We ran r²SCAN on Ba3RhO6 (space group C2/m) (remark: not the ground state; without LO-TO splitting) and found that its ω<sub>max</sub>(Γ) is 675 cm⁻¹. When TiPSe (space group Immm) is calculated with HSE, the formation energy is -1.07 eV atom⁻¹. When WK2RbS4 (space group I-42m) is calculated with PET-MAD-S 1.6 (machine-learned potential) (remark: doubtful: the cell and its end members may not have kept one structure), the energy of mixing ΔE<sub>mix</sub> (reference states: K<sub>3</sub>WS<sub>4</sub> and Rb<sub>3</sub>WS<sub>4</sub>, both in space group I-43m) is 1.465 meV per atom. When NaTaOCl<sub>4</sub> (space group C2) ((100) biaxial strain, ε<sub>∥</sub> = -2.4%, ε<sub>⊥</sub> = 0) is calculated with rVV10, the lowest zone-center optical phonon frequency (negative if imaginary) is 30.19 cm⁻¹. When AuPbBi (space group F-43m) (lattice parameters set to AuSnBi values) is calculated with MACE-MPA-0 (machine-learned potential) (remark: without LO-TO splitting), the ω<sub>max</sub>(Γ) is 86 cm⁻¹. We ran RPA@r2SCAN on RhNiZn<sub>2</sub> (space group P4/mmm) and found that its formation energy is -0.37 eV atom⁻¹. We ran MS2 on half-Heusler ZrNiGe (+3% (001) biaxial strain) and found that its calculated VBM–CBM gap is 0.47 eV. We ran r²SCAN on In<sub>3</sub>NAs<sub>2</sub> (space group P3m1) (-1% (10-10) biaxial strain) and found that its lattice constant c is 9.971 Å, its density ρ is 5.951 g cm⁻³, its average nearest-neighbor distance ⟨d<sub>NN</sub>⟩ is 2.395 Å, its minimum first-shell coordination distance d<sub>min</sub> of In is 2.156 Å, its d<sub>max</sub> from In to its first coordination shell is 2.622 Å and its perpendicular strain ε<sub>⊥</sub> along the (10-10) normal is 1.067 %. When beta-GaSe (space group P63/mmc) (+1% biaxial strain in the (10-10) plane) is calculated with r2SCAN+D3(BJ), the average volume per atom is 25.0 A^3/atom. In the lab, unstrained GaSe (P63/mmc) shows a volume of 24.13 Å³/atom (diffraction). We ran GGA-PBEsol on Sr<sub>2</sub>Au<sub>3</sub>Ge (space group R-3m) (remark: without LO-TO splitting) and found that its ω<sub>max</sub>(Γ) is 158 cm⁻¹. When PdNb2S4Se2 (space group C2/m) (+1% uniaxial strain along [010], other dimensions held) is calculated with r2SCAN+D3(BJ), the lowest zone-center optical phonon frequency (negative if imaginary) is 78.17 cm⁻¹. We ran PET-MAD-S 1.6+D3(BJ) (machine-learned potential) on Mg<sub>3</sub>V<sub>2</sub>O<sub>8</sub> (space group Cmce) and found that its average volume per atom is 10.9 A^3/atom. We ran r2SCAN+SOC on ordered Ru<sub>2</sub>CS<sub>0.5</sub>Se<sub>0.5</sub> (space group P-6m2) and found that its average volume per atom is 12.9 A^3/atom. We ran HSE06+D3(BJ) on Mo<sub>3</sub>S<sub>3</sub>Se<sub>2</sub>Te (space group Cm) and found that its incompressibility is 68 GPa. When MgPb<sub>3</sub>S<sub>4</sub> (space group P3m1) is calculated with HSE, the calculated VBM–CBM gap is 1.76 eV. We ran GGA-PBEsol on AgSbAs2 (space group I-42d) and found that its lowest zone-center optical phonon frequency (negative if imaginary) is 26.72 cm⁻¹.